Simulation summary

Crystal, Space group, System, measured, Theory, Remark, Result
PbHgSeTe, R3m, -, -, DFT (PBE), -, mass density 6.491 g/cc; average nearest-neighbor distance 2.846 angstrom; length of lattice vector a 4.741 angstrom; unit-cell edge length c 24.22 angstrom; average Pb-site bond length (4 nearest neighbors) 3.036 angstrom
RuNi3Si8, Cmmm, -, -, PET-OMat-S (machine-learned potential), -, K_0 158 GPa
GeN₄Si₂, "Cc, monoclinic", uniaxial strain ε = +0.5% along [010], -, DFT-LDA, doubtful, harmonic mean of the directional hole effective masses 1.348 m0
Ge₂NbSi₂Ti₃, "Pmmm, orthorhombic", -, -, PET-OMat-S (machine-learned potential), -, mean atomic volume 15.8 Å³ per atom
HgPNI2, Amm2, at 1 GPa, -, optB88-vdW, doubtful, harmonic mean of the directional hole effective masses 1.040 m0
antiperovskite AlLa₃N, "Pm3̄m, cubic", -, -, WC, -, electronic density of states near the Fermi level (within about 0.2 eV) 0.538 states/eV per atom
GeTeZr, "P4/nmm, tetragonal", -, -, DFT-LDA, without LO-TO splitting, maximum zone-center phonon frequency (no LO-TO splitting) 243 cm-1
HfO₄Si, "C2, monoclinic", at a pressure of 4 GPa, -, optB88-vdW, -, calculated minimum direct band gap 5.244 eV
ordered CdSe₀.₃₇₅Te₀.₆₂₅, "Pm, monoclinic", uniaxial strain ε = -3.6% along [010], -, bond-order (force field), -, ΔE vs. the undeformed cell 5.644 meV per atom; uniaxial stress σ (positive in tension) -1.582 GPa
B₂CoNi, "P4/mmm, tetragonal", -, -, DFT (PBE), -, magnetic moment 0.17 μB per atom
potassium molybdenum thallium fluoride (KMoTl₂F₆), "Fm3̄m, cubic", -, -, LAK, -, calculated band gap 1.19 eV
ordered In₀.₇₅Ga₀.₂₅P, "P4̄3m, cubic", -, "In0.75Ga0.25P (P63mc): band gap 1.6 eV (nanostructure, 10 K, photoluminescence assigned to band-to-band emission)", HSE06 hybrid DFT, -, calculated minimum direct band gap 1.468 eV